Computed values

| Crystal | Space group | System | experiment | Method | Result |
|---|---|---|---|---|---|
| monoclinic silicon(IV) oxide | P21 | under 8 GPa pressure | SiO2 (P42/mnm) at ambient pressure: optical gap 8.75 eV (single crystal, 290 K, optical absorption threshold) | HSE | calculated smallest direct gap 7.838 eV |
| orthorhombic InGa2Sb2As | Imm2 | - | - | HSE | calculated smallest direct gap 0.623 eV |
| BaSr2Sb2 | P-3m1 | - | - | GW (G₀W₀@r²SCAN) | calculated smallest direct gap 1.808 eV |
| CsYHgF6 | P312 | +1% uniaxial strain along [0001] | - | r²SCAN | calculated smallest direct gap 4.063 eV |
| beta-GaSe | P63/mmc | +2% biaxial strain in the (10-10) plane, other dimensions held | unstrained GaSe (P63/mmc): smallest direct gap 1.97 eV (powder, diffuse reflectance) | HSE06+D3 | calculated smallest direct gap 1.845 eV |
| orthorhombic MgHg2Se2Te | Imm2 | - | - | HSE | calculated smallest direct gap 0.833 eV |
| CuInGa4S8 | P-42m | on the lattice of CuInGa4Se8 | - | GGA-PBEsol | calculated smallest direct gap 0.532 eV |
| zincblende beryllium monosulfide | - | (110) biaxial strain, ε = -2% | - | r²SCAN | calculated smallest direct gap 5.959 eV |
| ScZnAlO4 | R3m | -3.6% uniaxial strain along [0001] | - | GGA-PBEsol | calculated smallest direct gap 3.313 eV |
| Pb3SnS4 | Amm2 | +1.6% biaxial strain in the (001) plane | - | LDA (VWN) | calculated smallest direct gap 0.897 eV |
| trigonal ordered Mg0.25Cd0.75Se | P3m1 | - | - | DD-r²SCANH | calculated smallest direct gap 2.409 eV |
| rhombohedral BaSbO3 | R-3 | (11-20) biaxial strain, ε = -0.75% | unstrained BaSbO3 (breathing-distorted cubic perovskite, Fm-3m): smallest direct gap 2.54 eV (powder, 300 K, diffuse reflectance spectroscopy) | HISS+SOC | calculated smallest direct gap 3.433 eV; energy relative to the unstrained cell 1.087 meV/atom; mean in-plane stress, positive in tension -1.681 GPa |
| rhombohedral ordered Cd0.5Mg0.5Se0.25Te0.75 | R3m | - | - | PBEsol0+SOC | calculated smallest direct gap 2.243 eV |
| tetragonal ordered Cd0.5Hg0.5S | I-42d | - | - | r²SCAN-L | calculated smallest direct gap 0.462 eV |
| KHS | P21/m | -1.2% biaxial strain in the (001) plane | - | HSE | calculated smallest direct gap 4.448 eV |
| TiO2(B) | C2/m | +0.5% uniaxial strain along [010] | unstrained TiO2 (anatase, I41/amd): smallest direct gap 3.5 eV | r²SCAN | calculated smallest direct gap 3.386 eV |